Simulation summary

We ran r²SCAN+U+rVV10 on Mg2MnMoO6 [R3] and found that its V/N is 10.6 A^3/atom.
We ran r²SCAN+U on La2MnVO6 [C2/m] and found that its V/N is 12.5 A^3/atom.
When AgI [P-3m1] is calculated with r²SCAN+rVV10, the V/N is 31.9 A^3/atom. Experimentally, AgI (P6mm) has a volume of 34.45 Å³/atom (diffraction).
When LiPF6 [P312] is calculated with r²SCAN0, the V/N is 10.1 A^3/atom.
When KHSO4 [P1] is calculated with DFT (r2SCAN), the V/N is 13.7 A^3/atom. In the lab, KHSO4 (Pbca) shows a volume of 13.95 Å³/atom (diffraction).
We ran DFT (r2SCAN) on NbW2B6 [P6/mmm] and found that its V/N is 8.9 A^3/atom.
We ran r²SCAN+U on CoCrO2(OH)2 [Fdd2] and found that its V/N is 7.4 A^3/atom.
When TlBiSeI2 [P2_1/m] is calculated with r²SCAN+rVV10, the V/N is 37.5 A^3/atom.
We ran r²SCAN+rVV10 on CsCl-type RbCl and found that its V/N is 29.4 A^3/atom. Experiment gives RbCl (Fm-3m) a volume of 35.60 Å³/atom (diffraction).
We ran hybrid DFT (HSE06) on BaAl2Se2S2 [F222] and found that its V/N is 27.6 A^3/atom.
We ran r²SCAN+U on CoCrO3 [R-3] and found that its V/N is 9.1 A^3/atom.
When TlAgHgO2 [C2/c] (non-spin-polarized) is calculated with r²SCAN+rVV10, the V/N is 18.7 A^3/atom.